Computed values

Nb₄Fe₄Sb₃As (P-43m) | revTPSS | hole mass (harmonic mean over directions): 1.110 m_e | energy of mixing from NbFeSb and NbFeAs in the F-43m structure: 23.22 meV/atom
c-BAs | GGA-PBEsol | hole mass (harmonic mean over directions): 0.229 m_e | shear modulus (Hill average): 127.8 GPa | Young's modulus (Hill average): 294.4 GPa | elastic constant C11: 276.7 GPa | elastic constant C12: 72.91 GPa | elastic constant C44: 148.7 GPa [measured: shear modulus = 128 GPa (zincblende, single crystal, averaged), Young's modulus = 388 GPa (cubic, single crystal), C11 = 291 GPa (single crystal, 295 K, picosecond interferometry), C12 = 76 GPa (single crystal, 295 K, picosecond interferometry), C44 = 149 GPa (cubic, single crystal, 298 K)]